Computed values

When Sr4BaS5 in I4/mmm is calculated with WC, the calculated lowest direct band-gap energy E<sub>dir</sub> is 2.235 eV.
We ran mTASK on zinc oxide (ZnO) and found that its calculated lowest direct band-gap energy E<sub>dir</sub> is 2.133 eV. In experiments on ZnO (P63mc), the band gap is 3.25 eV.
We ran DFT-LDA on tetragonal potassium strontium magnesium phosphide K<sub>2</sub>SrMgP<sub>2</sub> in P-4m2, No. 115 (in the K<sub>2</sub>CaMgP<sub>2</sub> lattice) and found that its calculated lowest direct band-gap energy E<sub>dir</sub> is 1.354 eV.
When orthorhombic lead cadmium selenide PbCd<sub>4</sub>Se<sub>5</sub> in Imm2, No. 44 (shear strain of +1.8% between the [100] and [010] directions) is calculated with HSE06 hybrid DFT, the calculated lowest direct band-gap energy E<sub>dir</sub> is 2.160 eV, the elastic strain energy is 0.227 meV per atom and the τ<sub>shear</sub> is 0.130 GPa.
We ran r2SCAN meta-GGA on Cd2SnO4 in Pbam (+1.2% biaxial strain in the (100) plane) and found that its calculated lowest direct band-gap energy E<sub>dir</sub> is 1.111 eV.
When trigonal Se in P3121 is calculated with HSE06+D3(BJ), the calculated lowest direct band-gap energy E<sub>dir</sub> is 1.685 eV. As measured, Se (P3121) has a smallest direct gap of 1.95 eV (at an unstated temperature).
When orthorhombic Mg<sub>2</sub>GeZnO<sub>4</sub> in Pmm2, No. 25 (in the Mg<sub>2</sub>SnZnO<sub>4</sub> lattice) is calculated with QSGW, the calculated lowest direct band-gap energy E<sub>dir</sub> is 4.235 eV.
When MgY4Se7 in Cm is calculated with DFT (PBEsol), the calculated lowest direct band-gap energy E<sub>dir</sub> is 1.082 eV.